Calculations on MgF2 (Imma) (started as C2/m) with PET-MAD-S 1.6+D3(BJ) (machine-learned potential) yield an enthalpy of formation of -3.69 eV atom⁻¹. Experiment gives MgF2 (P42/mnm) a formation enthalpy of -1113 kJ/mol (298 K).
Calculations on In4Ga2P3As3 (Cm) (-1.5% biaxial strain in the (001) plane) with DFT (PBEsol) (remark: doubtful: the gap is so narrow that the bands may be inverted) yield an average electron effective mass of 0.03 m_e.
Calculations on ordered BaZr<sub>0.5</sub>Ti<sub>0.5</sub>O<sub>3</sub> (#25) with DFT (PBEsol) (remark: doubtful) yield an average electron effective mass of 0.93 m_e.
Calculations on manganese monosilicide (#216) with SCAN (remark: doubtful: it includes the strain energy of another functional's geometry) yield an enthalpy of formation of 0.67 eV atom⁻¹. As measured, MnSi (P213) has a formation enthalpy of -60 kJ/mol.
Calculations on Bi<sub>2</sub>Sc<sub>4</sub>SeTe<sub>8</sub> (#8) with r2SCAN+D3(BJ) yield a mean atomic volume of 31.2 Å³ per atom.
Calculations on BaBi<sub>2</sub> (#191) with PET-MAD-S 1.6 (machine-learned potential) yield a mean atomic volume of 40.1 Å³ per atom.
With DFT (PBEsol), we obtain for ordered In<sub>0.5</sub>Ga<sub>0.5</sub>Sb (#156) (biaxially strained by -2% in the (0001) plane) an E<sub>strained</sub> − E<sub>unstrained</sub> of 8.229 meV per atom and a mean biaxial stress (tension positive) of -2.122 GPa.
Calculations on ordered Ba<sub>0.5</sub>Sr<sub>0.5</sub>TiO<sub>3</sub> (#225) (biaxially strained by +1.2% in the (110) plane) with DFT (LDA) yield a D<sub>calc</sub> of 5.711 g/cc, a mean distance to the closest neighbouring atom of 2.118 Å, a smallest first-neighbour distance of titanium of 1.958 Å, a maximum first-shell Ti–neighbour separation r<sub>max</sub> of 1.977 Å and a strain perpendicular to the (110) plane of -0.735 %.
Calculations on ordered Mg<sub>0.5</sub>Zn<sub>0.5</sub>Ga<sub>2</sub>O<sub>4</sub> (#216) with MACE-MPA-0 (machine-learned potential) (remark: without LO-TO splitting) yield a highest phonon wavenumber at q = 0 (without LO–TO splitting) of 651 cm^-1.
With EAM (force field), we obtain for C15 Cu<sub>2</sub>Mg (biaxially strained by -1.5% in the (111) plane) a mean atomic volume of 15.0 Å³ per atom. In the lab, unstrained Cu2Mg (Fd-3m) shows a volume of 14.42 Å³/atom (diffraction).
With DFT (PBE), we obtain for Pb2ZrTiO6 (P4mm) (remark: doubtful) a c-axis lattice parameter of 4.443 Å.
With RPBE, we obtain for a sheet of bismuth selenide a conduction band minimum below the vacuum level of 4.37 eV.
With SevenNet-0 (machine-learned potential), we obtain for Nb3MoCo12 (P4/mmm) an enthalpy of formation of -0.12 eV atom⁻¹.
With AM05, we obtain for B2 CuPd (biaxially strained by +2% in the (001) plane) a mean atomic volume of 13.0 Å³ per atom. In experiments on unstrained CuPd (Pm-3m), the volume is 13.34 Å³/atom (diffraction).
Calculations on Al<sub>4</sub>InN<sub>6</sub>Sc (#156) with MS2 yield a calculated minimum direct band gap of 1.751 eV.
With PET-MAD-S 1.6 (machine-learned potential), we obtain for rutile titanium dioxide (#136) (biaxially strained by +3% in the (001) plane) an E<sub>strained</sub> − E<sub>unstrained</sub> of 19.11 meV per atom and a mean biaxial stress (tension positive) of 9.268 GPa.